Computed values

We ran HSE06@PBE on Mg3Zn3SSe5 (Cm) (+0.75% biaxial strain in the (001) plane) and found that its calculated smallest direct gap is 2.633 eV.
When YZrPt4 (F-43m) (using the ScZrPt4 cell parameters) is calculated with DFT (PBEsol), the density of states within about 0.2 eV of the Fermi level is 0.588 states/eV per atom.
In experiments on unstrained NaH (Fm-3m), the highest zone-centre phonon is 500.3 cm⁻¹ (powder, zone-centre TO phonon). We ran PBE+D3(BJ) on NaCl-type NaH (+1% isotropic strain within the (001) plane) (remark: doubtful; without LO-TO splitting) and found that its top optical phonon is 628 cm-1.
When Ni3Cu3Sn2 (Pm) is calculated with revTPSS (remark: doubtful: it includes the strain energy of another functional's geometry), the energy of formation is -0.15 eV/atom.
We ran DFT (PBE) on ordered Ba0.5Sr0.5Mg2Bi2 (P-3m1) and found that its calculated smallest direct gap is 0.401 eV.
We ran revPBE on InAlO3 (R3c) and found that its hole mass (harmonic mean over directions) is 2.684 m_e.
When Al2B2SbP3 (Fmm2) is calculated with HSE06 hybrid DFT, the calculated smallest direct gap is 0.613 eV.
We ran DFT (PBE) on SnSi3CGe3 (Cm) (-1.2% uniaxial deformation along [001]) and found that its energy relative to the unstrained cell is 1.339 meV/atom and its uniaxial stress, positive in tension is -1.691 GPa.
We ran DFT (PBE) on NaCdP (P63mc) and found that its lowest optical phonon at the zone centre (negative if imaginary) is 22.43 cm⁻¹.
When ZrNbCrN3 (Imm2) (-1.5% isotropic strain within the (001) plane) is calculated with DFT (PBEsol), the density of states within about 0.2 eV of the Fermi level is 0.454 states/eV per atom, the spin polarisation near the Fermi level is 5.58 %, the largest spin moment on one atom is 2.231 μB, the energy relative to the unstrained cell is 8.084 meV/atom and the mean in-plane stress, positive in tension is -8.152 GPa.
When VSnS4 (P3m1) (-0.75% isotropic strain within the (0001) plane) is calculated with r2SCAN meta-GGA, the calculated band gap is 0.00 eV.
When W6Ag (Fmmm) (+0.8% isotropic strain within the (100) plane) is calculated with DFT (PBE), the density of states within about 0.2 eV of the Fermi level is 0.543 states/eV per atom and the mean in-plane stress, positive in tension is 3.129 GPa.
We ran RPBE on ScBi2FeO6 (R3) (remark: doubtful) and found that its mean electron mass is 3.59 m_e.
When ordered Ga0.5Al0.5N (P3m1) (-2% isotropic strain within the (0001) plane) is calculated with PET-OMat-S (machine-learned potential), the energy relative to the unstrained cell is 12.67 meV/atom and the mean in-plane stress, positive in tension is -9.358 GPa.
We ran HSE06 hybrid DFT on BiSbTe3 (P21/m) and found that its calculated band gap is 0.37 eV.
When rock-salt MgS (Fm-3m) is calculated with GW (G0W0@PBE), the calculated band gap is 4.25 eV.
When NbW2Mo (Pmmm) (-1.5% isotropic strain within the (001) plane) is calculated with PET-OMat-S (machine-learned potential), the energy relative to the unstrained cell is 9.583 meV/atom and the mean in-plane stress, positive in tension is -6.376 GPa.
When Li2PbSbBi (P4mm) is calculated with vdW-DF-cx, the energy of formation is -0.09 eV/atom.
When Au3Al2GaTe6 (Cm) is calculated with DFT (PBEsol), the energy of formation is -0.15 eV/atom.
We ran PBE+D3(BJ) on ordered InSe0.75S0.25 (P3m1) and found that its mean electron mass is 0.09 m_e.
We ran PBE+U on CsMnTiF7 (Cmcm) and found that its largest spin moment on one atom is 4.680 μB.
We ran r2SCAN meta-GGA on Sc2Cd3SnO8 (Cm) (+3% uniaxial deformation along [001]) and found that its calculated band gap is 1.53 eV.
When SbSI (Pnma) (+0.75% uniaxial deformation along [001]) is calculated with PET-OMAD-S+D3(BJ) (machine-learned potential), the energy relative to the unstrained cell is 0.130 meV/atom and the uniaxial stress, positive in tension is 0.218 GPa.
When TaVMoC2 (R3m) is calculated with r2SCAN meta-GGA, the lattice constant a is 3.046 Å, the lattice constant c is 21.43 Å, the density is 10.18 g/cm³, the mean distance to the nearest neighbour is 2.116 Å, the shortest distance from V to its first shell of neighbours is 2.123 Å and the longest distance from V to its first shell of neighbours is 2.137 Å.